DFT results

Q: What does rVV10 give for C5H5BrNO4Re (No. 2) (external pressure of 1 GPa)?
A: The length of lattice vector a is 8.048 angstrom, the lattice constant b is 10.34 angstrom, the c-axis lattice parameter is 10.75 angstrom, the density is 3.440 g/cm³, the mean NN distance is 1.343 angstrom and the smallest first-neighbour distance of bromine is 1.901 angstrom.

Q: What does r²SCAN give for Rh4Ni3 (Cm) (at 2.5 GPa)?
A: The length of lattice vector a is 8.285 angstrom, the lattice constant b is 3.663 angstrom, the c-axis lattice parameter is 5.810 angstrom, the density is 11.18 g/cm³, the mean NN distance is 2.552 angstrom and the smallest first-neighbour distance of nickel is 2.528 angstrom.

Q: What does r2SCAN+D3(BJ) give for Ag2ZrCl6 (No. 148)?
A: The length of lattice vector a is 6.575 angstrom, the c-axis lattice parameter is 17.43 angstrom, the density is 3.966 g/cm³ and the mean NN distance is 2.499 angstrom.

Q: What does r²SCAN give for Sr2FeCuO4 (No. 12) (external pressure of 4.5 GPa)?
A: The length of lattice vector a is 15.64 angstrom, the lattice constant b is 3.492 angstrom, the c-axis lattice parameter is 8.269 angstrom, the density is 5.276 g/cm³ and the mean NN distance is 1.977 angstrom.

Task: estimate the HSE06 result for NaSrLaBr6 (No. 143).
Answer: length of lattice vector a 8.081 angstrom, c-axis lattice parameter 4.692 angstrom, density 4.561 g/cm³ and mean NN distance 3.089 angstrom

Q: What does HSE06+D3 give for C30H18 (No. 14)?
A: The length of lattice vector a is 9.289 angstrom, the lattice constant b is 15.23 angstrom, the c-axis lattice parameter is 6.480 angstrom, the density is 1.396 g/cm³, the mean NN distance is 1.160 angstrom and the β (conventional cell) is 100.7 °.
In experiments on C30H18 (P21/c), a = 9.315, b = 14.983, c = 6.506 Å (single crystal, 100 K, single-crystal diffraction, on the paper's own axes).

Task: estimate the HSE06 result for ordered GaAs0.4Sb0.6 (No. 119) (+0.8% uniaxial strain parallel to [110]).
Answer: length of lattice vector a 4.228 angstrom, c-axis lattice parameter 29.63 angstrom, density 5.415 g/cm³, mean NN distance 2.571 angstrom, smallest first-neighbour distance of gallium 2.511 angstrom and maximum distance from Ga to its first-shell neighbors 2.631 angstrom

Q: What does r²SCAN give for V4W4Sn (No. 44) (external pressure of 4 GPa)?
A: The length of lattice vector a is 3.128 angstrom, the lattice constant b is 9.270 angstrom, the c-axis lattice parameter is 9.345 angstrom, the density is 12.97 g/cm³, the mean NN distance is 2.601 angstrom and the smallest first-neighbour distance of tin is 2.739 angstrom.

Q: What does r²SCAN give for ilmenite nickel(II) titanate (external pressure of 4 GPa)?
A: The length of lattice vector a is 5.005 angstrom, the c-axis lattice parameter is 13.61 angstrom, the density is 5.218 g/cm³, the mean NN distance is 1.898 angstrom, the smallest first-neighbour distance of oxygen is 1.868 angstrom and the maximum distance from O to its first-shell neighbors is 2.086 angstrom.
In experiments on NiTiO3 (hexagonal, R-3) at ambient pressure, the density is 5 g/cm³ (298 K). In experiments on NiTiO3 (R-3) at ambient pressure, a = 5.03, c = 13.784 Å (295 K, powder X-ray diffraction).

Task: estimate the r²SCAN result for Ta2NbW2Mo4 (No. 12).
Answer: length of lattice vector a 13.66 angstrom, lattice constant b 3.196 angstrom, c-axis lattice parameter 7.145 angstrom, density 13.54 g/cm³, mean NN distance 2.734 angstrom and β (conventional cell) 108.5 °

Q: What does r²SCAN give for Ti2Ta5 (No. 139)?
A: The length of lattice vector a is 3.314 angstrom, the c-axis lattice parameter is 22.77 angstrom, the density is 13.29 g/cm³, the mean NN distance is 2.836 angstrom, the smallest first-neighbour distance of titanium is 2.824 angstrom and the maximum distance from Ti to its first-shell neighbors is 3.314 angstrom.

Task: estimate the r2SCAN+D3(BJ) result for Ag8CuSn3 (No. 156).
Answer: length of lattice vector a 3.032 angstrom, c-axis lattice parameter 28.48 angstrom, density 9.395 g/cm³, mean NN distance 2.842 angstrom, smallest first-neighbour distance of copper 2.629 angstrom and maximum distance from Cu to its first-shell neighbors 2.636 angstrom

Task: estimate the r2SCAN+D3(BJ) result for SnS2 (tin disulfide) (No. 166) (external pressure of 2 GPa).
Answer: length of lattice vector a 3.633 angstrom, c-axis lattice parameter 51.27 angstrom, density 4.663 g/cm³ and mean NN distance 2.556 angstrom
When SnS2 (hexagonal, P-3m1) at ambient pressure is measured, the density is 4.51 g/cm³. When SnS2 (rhombohedral R-3m) at ambient pressure is measured, a = 3.64, c = 53 Å.

Task: estimate the r²SCAN result for ZrPt7 (No. 225) (+3% uniaxial strain parallel to [111]).
Answer: length of lattice vector a 8.007 angstrom, density 18.87 g/cm³, mean NN distance 2.794 angstrom, smallest first-neighbour distance of platinum 2.794 angstrom, maximum distance from Pt to its first-shell neighbors 2.868 angstrom and average Poisson strain -0.919 %

Q: What does HSE06+D3 give for Ga5Al3TeSe7 (No. 156) ((0001) plane strained biaxially by -0.75%)?
A: The length of lattice vector a is 3.764 angstrom, the c-axis lattice parameter is 33.34 angstrom, the density is 4.505 g/cm³, the mean NN distance is 2.462 angstrom, the smallest first-neighbour distance of tellurium is 2.588 angstrom and the maximum distance from Te to its first-shell neighbors is 2.588 angstrom.

Task: estimate the rev-vdW-DF2 result for SnMoS2Se2 (P-3m1).
Answer: length of lattice vector a 3.532 angstrom, c-axis lattice parameter 11.96 angstrom, density 5.612 g/cm³ and mean NN distance 2.571 angstrom

Task: estimate the HSE06 result for Ga2Al2PAs3 (No. 156) (+2% uniaxial strain parallel to [0001]).
Answer: length of lattice vector a 3.959 angstrom, c-axis lattice parameter 13.32 angstrom, density 4.125 g/cm³, mean NN distance 2.435 angstrom, smallest first-neighbour distance of phosphorus 2.411 angstrom and maximum distance from P to its first-shell neighbors 2.414 angstrom

Task: estimate the HSE06+D3 result for ZrS3 (zirconium trisulfide) (No. 11) (-0.75% uniaxial strain parallel to [001]).
Answer: length of lattice vector a 5.125 angstrom, lattice constant b 3.622 angstrom, c-axis lattice parameter 9.094 angstrom, density 3.712 g/cm³, mean NN distance 2.321 angstrom and smallest first-neighbour distance of zirconium 2.595 angstrom
Experiment gives ZrS3 (P21/m) a = 5.124, b = 3.624, c = 8.98 Å (diffraction, on the paper's own axes). Experiment gives unstrained ZrS3 (monoclinic, P21/m) a density of 3.66 g/cm³ (298 K).

Task: estimate the r²SCAN result for MoNiAg2Al6 (Amm2) (-3% uniaxial strain along [100]).
Answer: length of lattice vector a 4.346 angstrom, lattice constant b 4.427 angstrom, c-axis lattice parameter 15.34 angstrom, density 5.989 g/cm³, mean NN distance 2.575 angstrom and smallest first-neighbour distance of aluminum 2.459 angstrom

Task: estimate the r²SCAN result for La3Cu2Ga2 (C2/m).
Answer: length of lattice vector a 11.22 angstrom, lattice constant b 4.487 angstrom, c-axis lattice parameter 7.424 angstrom, density 6.503 g/cm³, mean NN distance 2.767 angstrom and β (conventional cell) 111.0 °

Task: estimate the HSE06 result for BeP2 (beryllium diphosphide) (No. 14).
Answer: length of lattice vector a 8.174 angstrom, lattice constant b 6.855 angstrom, c-axis lattice parameter 7.049 angstrom, density 2.444 g/cm³, mean NN distance 2.142 angstrom and β (conventional cell) 102.5 °
Experimentally, BeP2 (phase not stated) has a density of 2.49 g/cm³.

Task: estimate the PBEsol result for U2CoS5 (No. 15) ((001) plane strained biaxially by +3%).
Answer: length of lattice vector a 14.54 angstrom, lattice constant b 5.939 angstrom, c-axis lattice parameter 6.757 angstrom, density 7.979 g/cm³, mean NN distance 2.471 angstrom and smallest first-neighbour distance of sulfur 2.372 angstrom

Q: What does rVV10 give for ordered TiS0.5Se1.5 (No. 25)?
A: The length of lattice vector a is 3.493 angstrom, the lattice constant b is 12.54 angstrom, the c-axis lattice parameter is 6.048 angstrom, the density is 4.574 g/cm³ and the mean NN distance is 2.556 angstrom.

Task: estimate the HSE06+D3 result for S (sulfur) (No. 15) (external pressure of 8 GPa).
Answer: length of lattice vector a 12.12 angstrom, lattice constant b 9.125 angstrom, c-axis lattice parameter 7.274 angstrom, density 2.777 g/cm³, mean NN distance 2.003 angstrom and smallest first-neighbour distance of sulfur 1.983 angstrom
As measured, S (S8 molecular solid, Fddd) at ambient pressure has a density of 2.07 g/cm³ (298 K).

Q: What does r²SCAN give for BaRuPtO6 (No. 149)?
A: The length of lattice vector a is 5.278 angstrom, the c-axis lattice parameter is 5.640 angstrom, the density is 6.461 g/cm³ and the mean NN distance is 2.023 angstrom.

Q: What does r²SCAN give for Ba2CoAuN (P4/mmm) (+1% biaxial strain in the (001) plane)?
A: The length of lattice vector a is 5.804 angstrom, the c-axis lattice parameter is 3.530 angstrom, the density is 7.604 g/cm³, the mean NN distance is 2.546 angstrom, the smallest first-neighbour distance of nitrogen is 1.765 angstrom and the maximum distance from N to its first-shell neighbors is 1.765 angstrom.

Task: estimate the r²SCAN result for Y3AgPd2Si2Ge (Amm2) (+2% uniaxial strain along [100]).
Answer: length of lattice vector a 4.232 angstrom, lattice constant b 11.83 angstrom, c-axis lattice parameter 6.983 angstrom, density 6.803 g/cm³, mean NN distance 2.709 angstrom and smallest first-neighbour distance of silver 2.723 angstrom

Task: estimate the HSE06 result for Ta2Pt2AlIn (P-4m2).
Answer: length of lattice vector a 4.322 angstrom, c-axis lattice parameter 6.128 angstrom, density 12.97 g/cm³ and mean NN distance 2.635 angstrom

Task: estimate the r²SCAN result for Al3BNP3 (Cm) (+1% biaxial strain in the (010) plane).
Answer: length of lattice vector a 11.79 angstrom, lattice constant b 3.484 angstrom, c-axis lattice parameter 6.233 angstrom, density 2.608 g/cm³, mean NN distance 1.996 angstrom and smallest first-neighbour distance of boron 1.631 angstrom

Task: estimate the HSE06 result for Ti3Si5C8 (No. 156).
Answer: length of lattice vector a 3.161 angstrom, c-axis lattice parameter 20.82 angstrom, density 3.504 g/cm³, mean NN distance 1.908 angstrom, smallest first-neighbour distance of silicon 1.862 angstrom and maximum distance from Si to its first-shell neighbors 1.921 angstrom

Task: estimate the r²SCAN result for Ba2RuHgN (No. 123).
Answer: length of lattice vector a 5.813 angstrom, c-axis lattice parameter 3.819 angstrom, density 7.595 g/cm³ and mean NN distance 2.622 angstrom

Q: What does r²SCAN give for TiWNiAl5 (No. 3)?
A: The length of lattice vector a is 4.862 angstrom, the lattice constant b is 5.301 angstrom, the c-axis lattice parameter is 4.982 angstrom, the density is 6.079 g/cm³, the mean NN distance is 2.625 angstrom and the β (conventional cell) is 115.2 °.